DFT results

[rVV10] ScSe5 in Cmcm: mean atomic volume = 26.6 Å³ per atom
[MACE-MPA-0 (machine-learned potential)] ordered Hf1.5Ti0.5NiSi2 in Amm2: mean atomic volume = 15.1 Å³ per atom
[DFT (PBEsol)] Pb7 Pd7 Sn1 in Pm: mean atomic volume = 21.3 Å³ per atom
[MACE-MPA-0+D3(BJ) (machine-learned potential)] H1 S2 Ta1 in R3m: mean atomic volume = 14.9 Å³ per atom
[r²SCAN+D3(BJ)-ATM] Cu2 Mg1 Zn4 in R-3m: mean atomic volume = 13.6 Å³ per atom
[PET-OMat-S (machine-learned potential)] Ag1 Zn4 in I4/mmm: mean atomic volume = 15.6 Å³ per atom
[rVV10] HfTiSSe3 in C2/m: mean atomic volume = 23.5 Å³ per atom
[r²SCAN+D3(BJ)] ordered Hf0.5Zr0.5SeTe in Pm: mean atomic volume = 28.4 Å³ per atom
[r2SCAN meta-GGA] Bi1 Ga1 Pt2 Zr2 in I-42d: mean atomic volume = 21.3 Å³ per atom
[rev-vdW-DF2] S1 Se1 Sn1 in Pc: mean atomic volume = 28.9 Å³ per atom
[DFT (PBEsol)] alpha-dicobalt silicide: mean atomic volume = 10.2 Å³ per atom; vs experiment: volume 10.89 Å³/atom (diffraction)
[rev-vdW-DF2] Ge3 S1 Se2 in Amm2: mean atomic volume = 23.1 Å³ per atom